trigonal B6P2AsSb3 in P3m1 | GGA-PBEsol | bulk modulus 126 GPa
tetragonal SrIrNiBiSb in P4/nmm | PET-OMat-S (machine-learned potential) | bulk modulus 80 GPa
InAl5As3Sb3 in P3m1 | MACE-MPA-0 (machine-learned potential) | bulk modulus 57 GPa
cubic chromium silicide (Cr3Si) in Fm-3m | GGA-PBEsol | bulk modulus 232 GPa
β-Co | MEAM (force field) | bulk modulus 195 GPa; vs experiment: bulk modulus = 182 GPa (300 K)
monoclinic ordered ZnS0.75Te0.25 in Pm | Stillinger-Weber (force field) | bulk modulus 86 GPa
hexagonal strontium oxide (SrO) in P63/mmc | MACE-MPA-0 (machine-learned potential) | bulk modulus 67 GPa; vs experiment: SrO (Fm-3m): bulk modulus = 90.6 GPa (isothermal, powder XRD compression)
tetragonal In4GeBi2Te in I-42m | GGA-PBEsol | bulk modulus 38 GPa
MgTi3N in Pm-3m | r²SCAN | bulk modulus 149 GPa
monoclinic Rh-Cu-Ni-Al compound Rh4CuNiAl6 in C2/m | r²SCAN | bulk modulus 190 GPa
Mg3CoAu2 in P4/mmm | GGA-PBEsol | bulk modulus 98 GPa
cubic Ni-W compound NiW3 in Fm-3m | EAM (force field) | bulk modulus 237 GPa
tetragonal Mo-Cu-Al compound MoCu2Al in P4/mmm | PET-OMat-S (machine-learned potential) | bulk modulus 164 GPa
cubic zirconium gallium carbide (Zr3GaC) in Pm-3m | HSE | bulk modulus 148 GPa
hexagonal scandium tin oxide (Sc3SnO2) in P63/mmc | r²SCAN | bulk modulus 129 GPa
tetragonal ordered Sn0.25Si0.75 in P-4m2 | r²SCAN | bulk modulus 78 GPa